First-principles data

At the GGA-PBEsol level, NaSrSbCl6 (P312) (same cell size and shape as NaCaSbCl6) shows a bulk modulus of 24 GPa.
According to PET-OMat-S (machine-learned potential), PdPtSi2 (P4mm) (+1% axial strain in the [100] direction) has a volume of 14.7 Å³ per atom.
According to r²SCAN, molybdenum mononitride (Pm-3m) has a density of 7.956 g/cm³, a mean distance to the nearest neighbour of 2.049 Å, a lattice constant a of 4.099 Å and a shortest distance from Mo to another atom of 2.049 Å. In experiments on MoN (phase not stated), the density is 9180 kg/m³.
According to GGA-PBEsol, MgTi3Pt4 (R-3m) (remark: without LO-TO splitting) has a highest zone-center phonon of 279 cm⁻¹.
According to optB86b-vdW, MoFeIr2 (P4/mmm) has a volume of 13.6 Å³ per atom.
According to r²SCAN, CoPdAu2In (P3m1) (+1% axial strain in the [0001] direction) has a lattice constant a of 4.292 Å, a lattice constant c of 5.730 Å, a density of 12.24 g/cm³, a mean distance to the nearest neighbour of 2.677 Å, a shortest distance from Au to its first shell of neighbours of 2.581 Å and a longest distance from Au to its first shell of neighbours of 2.934 Å.
At the HSE level, Hf3SnSe7Te (P3m1) shows a calculated band gap of 0.00 eV.
According to rev-vdW-DF2, MoTi2S4Se2 (P-3m1) (remark: doubtful) has a density of states within about 0.2 eV of the Fermi level of 0.366 states/eV per atom.
According to PET-MAD-S 1.6 (machine-learned potential), Sn3O (P4/mmm) has a volume of 23.1 Å³ per atom.
At the r²SCAN level, TiTa2Mo5 (I4/mmm) (+0.8% axial strain in the [110] direction) shows a mean transverse strain of -0.301 %.
According to GGA-PBEsol, MgFe3O4 (Pm-3m) (spins parallel) has a lattice constant a of 4.245 Å, a density of 5.555 g/cm³ and a mean distance to the nearest neighbour of 2.122 Å.
At the GGA-PBEsol level, Y4Rh2Co2BC (I4/mmm) (-0.5% axial strain in the [001] direction) shows a lattice constant a of 6.931 Å, a lattice constant c of 7.159 Å, a density of 6.780 g/cm³, a mean distance to the nearest neighbour of 2.286 Å, a shortest distance from Co to its first shell of neighbours of 1.765 Å and a longest distance from Co to its first shell of neighbours of 1.814 Å.
At the BEEF-vdW level, Ta3C4 (Immm) (remark: doubtful: the cell's symmetry or starting geometry may have kept it from a lower structure) shows a density of states within about 0.2 eV of the Fermi level of 0.391 states/eV per atom.
At the GGA-PBEsol level, TiIr2 (Cmmm) shows an elastic Debye temperature of 406.5 K.
According to LDA, zinc tin arsenide (Ama2) (remark: doubtful: it includes the strain energy of another functional's geometry) has an energy relative to the I-42d order of 18.48 meV/atom.
At the mBEEF level, β-MoNi4 (ε_biax = -2% in the (110) plane) shows a density of states within about 0.2 eV of the Fermi level of 0.926 states/eV per atom.
At the WC level, Ge2Sn2STe3 (P4/mmm) shows a volume of 27.5 Å³ per atom.
According to r²SCAN, AsS (C2/c) (at 1.5 GPa) has a calculated band gap of 1.37 eV. As measured, AsS (P21/c) at ambient pressure has a band gap of 2.4 eV (single crystal, photoconductivity threshold).
At the r²SCAN level, Rh4Ni3 (Cm) (at 5 GPa) shows a density of states within about 0.2 eV of the Fermi level of 1.176 states/eV per atom, a spin polarisation near the Fermi level of -18.34 % and a largest spin moment on one atom of 0.869 μB.
According to GGA-PBEsol, PtCoO2 delafossite has a volume of 10.1 Å³ per atom.
At the r²SCAN+D3(BJ) level, ZrGeSeTe3 (Cmc21) shows a volume of 29.0 Å³ per atom.
At the PET-OMat-S (machine-learned potential) level, HgScAu (P-62m) shows a formation energy of -0.53 eV per atom.
At the DD-r²SCANH+SOC level, C5Cl3BrOS (P21/c) shows a calculated smallest direct gap of 5.474 eV.
At the GGA-PBEsol level, bismuth triselenide (P31c) (ε_biax = +1% in the (10-10) plane) (remark: doubtful: the gap is so narrow that the bands may be inverted) shows a hole mass (harmonic mean over directions) of 0.391 m_e. Measurements on unstrained Bi2Se3 (R-3m) find a hole mass of 0.12 m_e.